Computed values

monoclinic ordered CuGaSe$_{0.5}$S$_{0.5}$Te [C2]
functional: HISS
longitudinal speed of sound in a polycrystal: 4.340 km/s
transverse speed of sound in a polycrystal: 2.385 km/s
elastic Debye temperature: 275.9 K

TiNb2Al2 [P4/mbm]
functional: mBEEF
density of states within about 0.2 eV of the Fermi level: 0.764 states/eV per atom

Ca4N2ClI [R-3m], -1.2% biaxial strain in the (11-20) plane
functional: r²SCAN
energy relative to the unstrained cell: 2.440 meV/atom
mean in-plane stress, positive in tension: -1.601 GPa

cubic AgCaSrSb [F$\bar{4}$3m]
functional: GGA-PBEsol
lowest optical phonon at the zone centre (negative if imaginary): 64.67 cm⁻¹

trigonal As$_{2}$Se$_{3}$ [P$\bar{3}$m1], ε$_{biax}$ = +2.4% in the (0001) plane
functional: HSE06+D3
volume: 23.9 Å³/atom
experimental value: unstrained As2Se3 (P21/c): volume 25.62 Å³/atom (diffraction)

orthorhombic NbBiO$_{4}$ [Pbcn]
functional: GGA-PBEsol
lowest optical phonon at the zone centre (negative if imaginary): 34.48 cm⁻¹
mean electronic relative permittivity: 6.351
long-wavelength refractive index (mean over directions): 2.520

tetragonal Ir$_{2}$HfLa [P4/mmm]
functional: r²SCAN
lowest optical phonon at the zone centre (negative if imaginary): 69.26 cm⁻¹
resistivity from phonons at 300 K (in the basal plane): 39.01 μΩ cm
resistivity from phonons at 300 K (along c): 41.03 μΩ cm
electron-phonon coupling constant λ: 0.994
electrons' mean free path at 300 K: 3.908 nm

orthorhombic AuAg$_{3}$Ta$_{6}$ [Amm2]
functional: r²SCAN
volume: 17.5 Å³/atom